At the HSE level, the neutral tin vacancy in Sc₁₀Sn₃Sb₃ [P-62m] (calculated in a cell of 32 atoms) shows a density of states within about 0.4 eV of the Fermi level of 0.654 states/eV per atom.
At the HSE12s level, LaSnO [P4/nmm] shows a density of states within about 0.4 eV of the Fermi level of 0.198 states/eV per atom.
At the r2SCAN+D3(BJ)-ATM level, a carbon dopant on a nitrogen site in CaLa₂SnN [P2/m] (1 of 6 replaced) shows a density of states within about 0.4 eV of the Fermi level of 0.406 states/eV per atom.
At the GGA-PBEsol level, NbRuNiAl [I-4m2] shows a density of states within about 0.4 eV of the Fermi level of 0.672 states/eV per atom.
According to GGA-PBEsol, a neutral Si vacancy in SrRh2SiGe [I4mm] (25-atom cell) has a density of states within about 0.4 eV of the Fermi level of 0.417 states/eV per atom.
According to GGA-PBEsol, Fe3Ge [Pm-3m] has a density of states within about 0.4 eV of the Fermi level of 0.927 states/eV per atom, a spin polarisation near the Fermi level of -52.25 % and a largest spin moment on one atom of 2.140 μB. Experimentally, it has an ordered moment of 2.2 μB (for Fe, by magnetisation measurements).
According to r²SCAN, the neutral calcium vacancy in CaYPt₂ [P4/mmm] (calculated in a cell of 32 atoms) has a density of states within about 0.4 eV of the Fermi level of 0.377 states/eV per atom.
At the GGA-PBEsol level, Ca₃Hg₂As₄ [C2/m] shows a density of states within about 0.4 eV of the Fermi level of 0.148 states/eV per atom.
At the HSE level, Y substituting for Ca in CaAg2 [Imma] (1 in 8) shows a density of states within about 0.4 eV of the Fermi level of 0.394 states/eV per atom.
At the GGA-PBEsol level, an aluminum dopant on a platinum site in L1₂-ordered Pt₃Ag (1 of 24 replaced) shows a density of states within about 0.4 eV of the Fermi level of 0.838 states/eV per atom.
According to optB86b-vdW, a vanadium dopant on a tungsten site (14-fold site) in Ta₃W₄Cr [P4/mmm] (1 of 16 replaced) has a density of states within about 0.4 eV of the Fermi level of 0.634 states/eV per atom.
At the vdW-DF-C09 level, a zinc dopant on an indium site (site 4 of 4) in Ca₂LaIn₉ [P4/mmm] (1 of 18 replaced) shows a density of states within about 0.4 eV of the Fermi level of 0.499 states/eV per atom.
At the r2SCAN+D3(BJ)-ATM level, Zr₂O [P-3m1] shows a density of states within about 0.4 eV of the Fermi level of 0.311 states/eV per atom.
According to r²SCAN, a neutral Ru-on-Ti antisite in TiTaMoRu [F-43m] (32-atom cell) has a density of states within about 0.4 eV of the Fermi level of 0.587 states/eV per atom.
According to optB88-vdW, SrPdAs [P6₃/mmc] (remark: doubtful) has a density of states within about 0.4 eV of the Fermi level of 0.627 states/eV per atom.
According to TM, a silver dopant on a magnesium site in MgLaPt [P4/nmm] (1 of 8 replaced) has a density of states within about 0.4 eV of the Fermi level of 0.648 states/eV per atom.